DFT (LDA) run on GeSi2O6 (C2), +2.4% uniaxial strain along [001], other dimensions held finished: energy relative to the unstrained cell = 2.557 meV/atom, uniaxial stress, positive in tension = 2.736 GPa
DFT-PBE run on Lu4Mn5Fe3 (P63/mmc) finished: largest spin moment on one atom = 1.830 μB
r2SCAN+D4 run on rubidium cadmium fluoride (Pm-3m), on the lattice of RbZnF3 finished: lowest optical phonon at the zone centre (negative if imaginary) = -72.28 cm⁻¹, mean electronic relative permittivity = 2.447, long-wavelength refractive index (mean over directions) = 1.564, birefringence (extraordinary less ordinary index) = 0.000
DFT-PBE run on C15 TiCo2 finished: net moment = 0.34 μB/atom
PBE+D3(BJ) run on Ag2PNS4 (Cm) finished: density of states within about 0.2 eV of the Fermi level = 0.395 states/eV per atom
r2SCAN+rVV10 run on Mn2AsPO6, 2D slab (remark: not the ground state) finished: largest spin moment on one atom = 4.497 μB
rigid-ion Morse (force field) run on Ba2TiSi2O8 (P4bm), +3% biaxial strain in the (001) plane finished: volume = 14.8 Å³/atom; vs experiment: unstrained Ba2TiSi2O8 (P4bm): volume 14.54 Å³/atom (diffraction)
GW (G0W0@PBE) run on ordered In0.25Ga0.5Al0.25As (Cm), +1.5% uniaxial strain along [001] finished: computed smallest direct gap = 1.351 eV
PBE+D3(BJ) run on hafnium pentatelluride (Cmcm), +1% biaxial strain in the (010) plane finished: longest distance from Te to its first shell of neighbours = 3.530 Å, strain normal to the (010) plane = -0.338 %
Stillinger-Weber (force field) run on ordered Cd0.4Zn0.6Te (R3m) (remark: without LO-TO splitting) finished: top optical phonon = 270 cm-1
PBE+U run on Na6Cr2O7 (Pc) finished: volume = 14.8 Å³/atom
PET-OMAD-S (machine-learned potential) run on HfTiTaN3 (P-3m1) finished: volume = 10.4 Å³/atom